DFT results

[r2SCAN] silver perrhenate [I41/a, #88]: cell length a = 5.359 angstrom, lattice parameter c = 11.57 angstrom, ρ = 7.154 g/cm³, average distance from each atom to its closest neighbor = 1.875 angstrom, shortest Ag nearest-neighbour distance = 2.499 angstrom, largest Ag–ligand distance in the first coordination shell = 2.609 angstrom [measured: a = 5.35 Å (scheelite type), density 7.05 g/cm³ (298 K)]
[PBEsol] Zn8S7Te [P3m1], +2.4% uniaxial strain along [11-20]: cell length a = 3.846 angstrom, lattice parameter c = 25.11 angstrom, ρ = 4.445 g/cm³, average distance from each atom to its closest neighbor = 2.337 angstrom, shortest Zn nearest-neighbour distance = 2.294 angstrom, largest Zn–ligand distance in the first coordination shell = 2.615 angstrom
[PBE] Ti3VO8 [P-4m2, #115]: cell length a = 3.787 angstrom, lattice parameter c = 9.631 angstrom, ρ = 3.877 g/cm³, average distance from each atom to its closest neighbor = 1.938 angstrom, shortest Ti nearest-neighbour distance = 1.940 angstrom, largest Ti–ligand distance in the first coordination shell = 2.026 angstrom
[PBE] Pr2TiAlO6 [R-3, #148], -0.5% uniaxial strain along [0001]: cell length a = 5.487 angstrom, lattice parameter c = 13.21 angstrom, ρ = 6.548 g/cm³, average distance from each atom to its closest neighbor = 2.029 angstrom, shortest Pr nearest-neighbour distance = 2.474 angstrom, largest Pr–ligand distance in the first coordination shell = 2.474 angstrom
[PBEsol] HfNb2N3 [I4/mmm, #139], +2% uniaxial strain along [001]: cell length a = 3.113 angstrom, lattice parameter c = 13.61 angstrom, ρ = 10.23 g/cm³, average distance from each atom to its closest neighbor = 2.194 angstrom, shortest N nearest-neighbour distance = 2.190 angstrom, largest N–ligand distance in the first coordination shell = 2.417 angstrom
[PBEsol] TiSiC2 [R3m, #160], +1.6% uniaxial strain along [11-20]: cell length a = 3.171 angstrom, lattice parameter c = 15.94 angstrom, ρ = 3.554 g/cm³, average distance from each atom to its closest neighbor = 1.927 angstrom, shortest C nearest-neighbour distance = 1.900 angstrom, largest C–ligand distance in the first coordination shell = 2.066 angstrom
[PBEsol] cubic PbTiO3 [Pm-3m]: cell length a = 3.920 angstrom, ρ = 8.354 g/cm³, average distance from each atom to its closest neighbor = 2.122 angstrom [measured: a = 3.96 Å (cubic perovskite); PbTiO3 (P4mm): density 7.9 g/cm³ (single crystal)]
[r2SCAN] HfSn2 [P6222, #180]: cell length a = 5.512 angstrom, lattice parameter c = 7.623 angstrom, ρ = 10.33 g/cm³, average distance from each atom to its closest neighbor = 2.997 angstrom, shortest Sn nearest-neighbour distance = 2.997 angstrom, largest Sn–ligand distance in the first coordination shell = 3.193 angstrom [measured: a = 5.482, c = 7.611 Å (powder)]
[PBE+D3(BJ)] VSSe [P3m1, #156], +1.6% biaxial strain in the (0001) plane: cell length a = 3.274 angstrom, lattice parameter c = 17.16 angstrom, ρ = 5.066 g/cm³, average distance from each atom to its closest neighbor = 2.405 angstrom, shortest S nearest-neighbour distance = 2.340 angstrom, largest S–ligand distance in the first coordination shell = 2.363 angstrom
[PBEsol] BaPbHf2O6 [P4/mmm, #123], -0.8% biaxial strain in the (001) plane: cell length a = 4.099 angstrom, lattice parameter c = 8.293 angstrom, ρ = 9.505 g/cm³, average distance from each atom to its closest neighbor = 2.224 angstrom, shortest O nearest-neighbour distance = 2.049 angstrom, largest O–ligand distance in the first coordination shell = 2.095 angstrom
[PBE] Mg6CuSn [Amm2, #38], +1% biaxial strain in the (001) plane: cell length a = 5.011 angstrom, b = 6.236 angstrom, lattice parameter c = 11.01 angstrom, ρ = 3.168 g/cm³, average distance from each atom to its closest neighbor = 2.943 angstrom, shortest Cu nearest-neighbour distance = 2.794 angstrom
[r2SCAN] magnesium germanium nitride [R-3m, #166]: cell length a = 2.960 angstrom, lattice parameter c = 14.86 angstrom, ρ = 5.518 g/cm³, average distance from each atom to its closest neighbor = 2.075 angstrom [measured: MgGeN2 (Pna21): density 4.41 g/cm³ (X-ray density, X-ray powder diffraction)]
[PBEsol] KLi3GeO4 [P-1, #2], -0.5% biaxial strain in the (001) plane: cell length a = 5.453 angstrom, b = 5.953 angstrom, lattice parameter c = 6.734 angstrom, ρ = 3.266 g/cm³, average distance from each atom to its closest neighbor = 1.923 angstrom, shortest Ge nearest-neighbour distance = 1.766 angstrom
[PBE+U] Eu3Rh2Si2 [Pbcm, #57]: cell length a = 6.032 angstrom, b = 7.897 angstrom, lattice parameter c = 13.56 angstrom
[PBEsol] CsKHfF6 [P3m1], -2.4% biaxial strain in the (0001) plane: cell length a = 6.019 angstrom, lattice parameter c = 4.959 angstrom, ρ = 4.958 g/cm³, average distance from each atom to its closest neighbor = 2.188 angstrom, shortest Cs nearest-neighbour distance = 2.980 angstrom, largest Cs–ligand distance in the first coordination shell = 3.190 angstrom
[PBE] Cs2MnS2 [Ibam, #72], +1% uniaxial strain along [001]: cell length a = 7.414 angstrom, b = 13.97 angstrom, lattice parameter c = 6.591 angstrom, ρ = 3.745 g/cm³, average distance from each atom to its closest neighbor = 2.908 angstrom, shortest S nearest-neighbour distance = 2.458 angstrom [measured: Cs2MnS2 (Ibam): a = 7.589, b = 13.781, c = 6.414 Å (diffraction, on the paper's own axes)]
[PBE+U] Y4AgNiO8 [Cmmm, #65]: cell length a = 5.517 angstrom, b = 12.06 angstrom, lattice parameter c = 5.545 angstrom
[PBEsol] B1 magnesium oxide: cell length a = 4.210 angstrom, ρ = 3.588 g/cm³, average distance from each atom to its closest neighbor = 2.105 angstrom, shortest O nearest-neighbour distance = 2.105 angstrom, largest O–ligand distance in the first coordination shell = 2.105 angstrom [measured: a = 4.203 Å (face-centred cubic), density 3.58 g/cm³ (magnesia)]
[PBE+U] SrCr2O4 [Pmn21, #31]: cell length a = 11.75 angstrom, b = 5.223 angstrom, lattice parameter c = 5.996 angstrom
[PBE] FeCoZnSi [F-43m, #216], at 6 GPa: cell length a = 5.714 angstrom, ρ = 7.415 g/cm³, average distance from each atom to its closest neighbor = 2.474 angstrom, shortest Co nearest-neighbour distance = 2.474 angstrom, largest Co–ligand distance in the first coordination shell = 2.474 angstrom, volumetric change = -3.694 %
[PBE] Fe3Ni2 [C2/m, #12], -1.5% uniaxial strain along [001]: cell length a = 11.74 angstrom, b = 4.027 angstrom, lattice parameter c = 2.430 angstrom, ρ = 8.318 g/cm³, average distance from each atom to its closest neighbor = 2.430 angstrom, shortest Fe nearest-neighbour distance = 2.430 angstrom
[PBE+D3(BJ)] ordered W0.75Mo0.25Te0.25Se1.75 [Pm, #6], -3% biaxial strain in the (001) plane: cell length a = 5.800 angstrom, b = 3.200 angstrom, lattice parameter c = 13.13 angstrom, ρ = 9.052 g/cm³, average distance from each atom to its closest neighbor = 2.545 angstrom, shortest Se nearest-neighbour distance = 2.498 angstrom
[PBEsol] RuCuAl2 [Cmmm], -0.5% biaxial strain in the (100) plane: cell length a = 5.754 angstrom, b = 23.92 angstrom, lattice parameter c = 3.022 angstrom, ρ = 6.982 g/cm³, average distance from each atom to its closest neighbor = 2.549 angstrom, shortest Ru nearest-neighbour distance = 2.531 angstrom
[PBE] InGa3N3As [P3m1]: cell length a = 3.496 angstrom, lattice parameter c = 11.72 angstrom, ρ = 5.901 g/cm³, average distance from each atom to its closest neighbor = 2.069 angstrom
[PBE+D3(BJ)] ordered MoS1.5Te0.5 [P3m1, #156]: cell length a = 3.231 angstrom, lattice parameter c = 12.46 angstrom, ρ = 6.132 g/cm³, average distance from each atom to its closest neighbor = 2.458 angstrom
[PBEsol] Zn4S3O [P3m1], +1% biaxial strain in the (0001) plane: cell length a = 3.697 angstrom, lattice parameter c = 11.80 angstrom, ρ = 4.443 g/cm³, average distance from each atom to its closest neighbor = 2.190 angstrom, shortest Zn nearest-neighbour distance = 1.952 angstrom, largest Zn–ligand distance in the first coordination shell = 2.319 angstrom
[PBEsol] ordered Cd0.75Zn0.25Se [P3m1, #156], -1.5% biaxial strain in the (0001) plane: cell length a = 4.153 angstrom, lattice parameter c = 14.07 angstrom, ρ = 5.676 g/cm³, average distance from each atom to its closest neighbor = 2.550 angstrom, shortest Zn nearest-neighbour distance = 2.441 angstrom, largest Zn–ligand distance in the first coordination shell = 2.505 angstrom
[PBE] SrPbRu2O6 [I-42m, #121]: cell length a = 5.571 angstrom, lattice parameter c = 8.071 angstrom, ρ = 7.860 g/cm³, average distance from each atom to its closest neighbor = 2.121 angstrom
[PBE+D3(BJ)] AlB2N2P [P-6m2, #187], at 2 GPa: cell length a = 2.982 angstrom, lattice parameter c = 18.93 angstrom, ρ = 2.452 g/cm³, average distance from each atom to its closest neighbor = 1.722 angstrom, shortest N nearest-neighbour distance = 1.721 angstrom, largest N–ligand distance in the first coordination shell = 1.722 angstrom
[PBE] ordered Ga0.8Al0.2As0.8Sb0.2 [Imm2, #44]: cell length a = 4.135 angstrom, b = 4.137 angstrom, lattice parameter c = 29.08 angstrom, ρ = 4.855 g/cm³, average distance from each atom to its closest neighbor = 2.515 angstrom, shortest Sb nearest-neighbour distance = 2.630 angstrom
[PBE+U] double perovskite Sr2GdRuO6: cell length a = 5.835 angstrom, b = 5.912 angstrom, lattice parameter c = 10.09 angstrom, conventional-cell β = 124.8 deg [measured: a = 5.798, b = 5.832 Å (powder, X-ray Rietveld refinement, on the paper's own axes)]
[LDA] C14 Laves phase TiFe2 [P63/mmc, #194], -2.4% biaxial strain in the (0001) plane: cell length a = 4.477 angstrom, lattice parameter c = 7.708 angstrom, ρ = 7.922 g/cm³, average distance from each atom to its closest neighbor = 2.360 angstrom, shortest Ti nearest-neighbour distance = 2.637 angstrom, largest Ti–ligand distance in the first coordination shell = 2.814 angstrom [measured: unstrained TiFe2 (Laves, MgZn2 type, P63/mmc): a = 4.765, c = 7.797 Å (X-ray diffraction)]